DFT results

DFT-PBEsol gives Li2AgHF2 [No. 164] ((0001)-plane biaxial strain: -2.25%) a lattice strain perpendicular to the (0001) planes of 1.094 %. DFT-PBE gives PtAgCuAl [No. 47] ((001)-plane biaxial strain: +2%) an electronic density of states near the Fermi level (within about 0.2 eV) of 0.392 states/eV per atom, an avg. Fermi velocity v_F of 6.688 10⁵ m/s, a strain energy per atom of 7.376 meV per atom and a ⟨σ_∥⟩ (tension positive) of 3.788 GPa. DFT-PBEsol gives PbSnSSe [No. 160] an incompressibility of 57 GPa. rigid-ion Morse (force field) predicts that ordered Sn0.25Si0.75O2 [No. 115] has a volume per atom of 19.6 Å^3/atom. DFT-PBE gives rocksalt LaS a volume per atom of 25.4 Å^3/atom. In experiments on LaS (Fm-3m), the volume is 24.24 Å³/atom (diffraction). PET-MAD-S 1.6 (machine-learned potential) gives Ge3Si2C7 [Cm] (-1.2% biaxial strain in the (100) plane) a strain energy per atom of 4.286 meV per atom and a ⟨σ_∥⟩ (tension positive) of -5.195 GPa. GW (G0W0 from PBE) gives Rb3Sb [No. 225] (under 2 GPa) a theoretical band gap E_g of 2.16 eV. In experiments on Rb3Sb (cubic, Li3Bi type, Fm-3m), the band gap is 1.0 eV (p-type). DFT (LDA) predicts that hexagonal ReB2 [P63/mmc] (-2% uniaxial strain along [1-100]) has an electronic density of states near the Fermi level (within about 0.2 eV) of 0.218 states/eV per atom. PET-MAD-S 1.6 (machine-learned potential) gives InGaPAs [No. 160] ((0001)-plane biaxial strain: -1.5%) a strain energy per atom of 4.614 meV per atom and a ⟨σ_∥⟩ (tension positive) of -2.074 GPa. SevenNet-0 (machine-learned potential) gives Al6NP5 [No. 21] a lowest zone-center optical phonon frequency (negative if imaginary) of 130.8 1/cm. optB88-vdW predicts that rock-salt HfN [Fm-3m] has an electronic density of states near the Fermi level (within about 0.2 eV) of 0.312 states/eV per atom, an avg. Fermi velocity v_F of 10.69 10⁵ m/s, a G_Hill of 156.0 GPa, a VRH-averaged elastic modulus E of 393.9 GPa, an elastic stiffness coefficient c11 of 602.6 GPa and an elastic stiffness coefficient c12 of 113.4 GPa. Experiment gives HfN (Fm-3m) a shear modulus of 174 GPa (rock salt), a Young's modulus of 498 GPa (rock salt, orientation average from single-crystal elastic constants), a C11 of 679 GPa (295 K, neutron scattering) and a C12 of 119 GPa (rock salt). DFT (LDA) gives CoNiGe2 [No. 26] (uniaxial [010] strain of +1%) a largest Co–ligand distance in the first coordination shell of 2.834 Å and an average strain perpendicular to the loading direction of -0.312 %. DFT-PBEsol gives Ca3ZnF8 [No. 65] (remark: doubtful) an orientationally averaged effective hole mass (harmonic average) of 3.894 m0. SCAN predicts that TiAgCu2 [Fm-3m] (remark: doubtful: it includes the strain energy of another functional's geometry) has a ΔH_f of -0.01 eV/atom. DFT (LDA) gives Bi2Sb4SeTe8 [Cm] (remark: doubtful: the gap is so narrow that the bands may be inverted) an effective mass of electrons of 0.11 m0. PBE0+SOC gives NiAs-type BaO [No. 194] (+1% biaxial strain in (0001), no Poisson relaxation) a theoretical E_g (direct) of 4.553 eV. Experiment gives unstrained BaO (NaCl type, Fm-3m) a smallest direct gap of 3.98 eV (single crystal, 2 K, direct gap at X point). WC predicts that LiF (uniaxial [001] strain of -0.8%) (remark: doubtful) has an orientationally averaged effective hole mass (harmonic average) of 2.421 m0. PET-OMat-S (machine-learned potential) predicts that Li2TaNbO6 [R3] (-1% uniaxial strain along [0001]) has a volume per atom of 10.9 Å^3/atom. DFT-PBEsol gives HfTa3Nb2N6 [No. 156] (in the HfZr3Nb2N6 lattice) a theoretical band gap E_g of 0.00 eV. DFT-PBE gives TlSe-type In0.5Ga0.5Se a theoretical band gap E_g of 0.00 eV. PBEsol0 predicts that Cd2HgS3 [No. 156] has a theoretical E_g (direct) of 1.615 eV. MACE-MPA-0 (machine-learned potential) predicts that CrAlB3 [No. 8] has a volume per atom of 8.9 Å^3/atom. DFT-PBEsol gives TiO2 [No. 152] (in the SnO2 lattice) a static ε_r of 8.6. Experimentally, unstrained TiO2 (rutile, P42/mnm) has a static permittivity of 100 (static). DFT-PBEsol gives GdY2N3 [No. 164] an incompressibility of 168 GPa. DFT-PBEsol gives La3FeAl2O9 [No. 123] (uniaxial [001] strain of +1%) a net magnetization of 0.17 μB/atom. DFT-PBEsol gives a 2D sheet of Sb2S3 (uniaxial Δa/a_0 = +4.8% at fixed transverse dimensions, with a the shortest lattice vector) an average nearest-neighbor distance ⟨d_NN⟩ of 2.691 Å, a thickness between the outermost atoms of 6.303 Å, a minimum distance from S to its nearest neighbors of 2.642 Å and a largest S–ligand distance in the first coordination shell of 2.888 Å. DFT-PBE predicts that MnSnBi [Fmmm] has a volume per atom of 22.7 Å^3/atom. DFT-HSE06 predicts that SrTiO3 [No. 99] ((001)-plane biaxial strain: +0.8%) (remark: doubtful: it includes the strain energy of another functional's geometry) has a strain energy per atom of 1.072 meV per atom. PET-MAD-S 1.6+D3(BJ) (machine-learned potential) predicts that W4S3Se5 [P3m1] (-2% biaxial strain in the (0001) plane) has a volume per atom of 19.1 Å^3/atom. MS2 gives K3NaTe2O6 [No. 147] an effective mass of electrons of 1.20 m0. MACE-MPA-0 (machine-learned potential) gives TiSi3O8 [No. 65] a ΔH_f of -2.84 eV/atom. PET-OMat-S (machine-learned potential) gives Ta4VC5 [No. 166] a ΔH_f of -0.59 eV/atom.